Calculated properties

Formula	Symmetry	Case	Method	Remark	Result	experiment
indium gallium zinc oxide	R3m, #160	Na_In center, 1/7 substitution	r2SCAN+D3(BJ)-ATM	-	computed widest gap in the density of states around EF 2.007 eV; computed highest occupied to lowest unoccupied eigenvalue gap 0.000 eV	undoped InGaZnO4 (phase not stated): band gap 3.4 eV
Cd6HgTe7	R3m, #160	V_Te⁰ center (site 3 of 7), periodic cell with 42 atoms	HSE06	-	computed widest gap in the density of states around EF 1.072 eV; computed highest occupied to lowest unoccupied eigenvalue gap 1.072 eV	-
In2GaAlP4	Pc, #7	V_Al⁰ center, periodic cell with 32 atoms	HSE06	doubtful: a missing or small moment may come from starting with too little spin, or none	computed widest gap in the density of states around EF 0.957 eV; computed highest occupied to lowest unoccupied eigenvalue gap 0.000 eV; net spin magnetization integrated over the cell 0.000 μB; maximum atom-resolved spin moment 0.000 μB	undoped Al0.25Ga0.25In0.5P (alloy, F-43m): band gap 2.25 eV (disordered alloy, at direct-indirect crossover composition)
InAl2BP4	Cm, #8	-	HSE06@PBE	-	computed widest gap in the density of states around EF 1.213 eV; computed highest occupied to lowest unoccupied eigenvalue gap 1.213 eV	-
NaAgO	Cmme, #67	-	B3LYP	-	computed widest gap in the density of states around EF 2.462 eV; computed highest occupied to lowest unoccupied eigenvalue gap 2.462 eV	-
YAgSnTe3	P2_1/m, #11	Y_Ag⁰ center, periodic cell with 24 atoms	HSE06	-	computed widest gap in the density of states around EF 0.612 eV; computed highest occupied to lowest unoccupied eigenvalue gap 0.000 eV	-
silver tetrathioarsenate	Pmn2_1, #31	-	HSE06	-	computed widest gap in the density of states around EF 1.652 eV; computed highest occupied to lowest unoccupied eigenvalue gap 1.652 eV	-
Na2TlNbO4	I-42m	-	PBEsol	-	computed widest gap in the density of states around EF 3.385 eV; computed highest occupied to lowest unoccupied eigenvalue gap 3.385 eV	-
nickel tungsten oxide	P2/c, #13	Pd_Ni center, 12.5% Pd-doped	r2SCAN	not the ground state	computed widest gap in the density of states around EF 1.480 eV; computed highest occupied to lowest unoccupied eigenvalue gap 1.480 eV	undoped NiWO4 (wolframite, P2/c): band gap 2.97 eV
MgCd5Se4Te2	P3m1, #156	-	BLYP	-	computed widest gap in the density of states around EF 0.221 eV; computed highest occupied to lowest unoccupied eigenvalue gap 0.221 eV	-
AgSe2O5	P-1, #2	Cd_Ag center, 1/4 substitution	HSE06+D3(BJ)	-	computed widest gap in the density of states around EF 1.653 eV; computed highest occupied to lowest unoccupied eigenvalue gap 1.452 eV; net spin magnetization integrated over the cell 1 μB; maximum atom-resolved spin moment 0.490 μB	-
MgAl2O4	Cmcm	Ni substituting for Mg, 1 in 6	PBEsol	doubtful	computed widest gap in the density of states around EF 1.768 eV	-
MgCrP2O7	C2, #5	-	vdW-DF	doubtful	computed widest gap in the density of states around EF 1.476 eV	-
LiCd2AlSe4	I-4, #82	-	PBEsol0	-	computed widest gap in the density of states around EF 3.238 eV; computed highest occupied to lowest unoccupied eigenvalue gap 3.238 eV	-
K2Cu3Se4O12	P-1, #2	F_O center (site 5 of 6), 1/24 substitution	HSE06	-	computed widest gap in the density of states around EF 0.990 eV; computed highest occupied to lowest unoccupied eigenvalue gap 0.555 eV; net spin magnetization integrated over the cell 5 μB; maximum atom-resolved spin moment 0.782 μB	-
zinc-blende GaSb	F-43m	Mn substituting for Ga, 1 in 16	HSE06	-	computed widest gap in the density of states around EF 0.594 eV; computed highest occupied to lowest unoccupied eigenvalue gap 0.000 eV; maximum atom-resolved spin moment 4.324 μB	undoped GaSb (F-43m): band gap 0.8 eV (80 K, optical absorption edge)